Computed values

We ran r2SCAN+rVV10 on InPS4 (I-4, #82) and found that its calculated density is 3.16 g/cm^3 and its cohesive energy Ec is 3.57 eV/atom. Experimentally, it has a density of 3.177 g/cm³ (tetragonal, calculated from X-ray cell).
We ran linear response in PBEsol on ScMgIr2 (Fm-3m, #225) and found that its total EPC strength is 0.17.
When CuScO2 (R-3m) is calculated with HSE, the theoretical band gap Eg is 2.81 eV. In the lab, it shows an optical gap of 3.88 eV (3-layer polytype, powder, UV-vis absorption spectra).
When ordered SiTe0.5Se1.5 (C2, #5) is calculated with at 0 K, r2SCAN, the largest clamped electro-optic coefficient is 5.41 pm/V, the clamped n³r along the optimal direction is 86.1 pm/V and the largest clamped electro-optic figure of merit n³r/ε with ε along the field is 10.05 pm/V.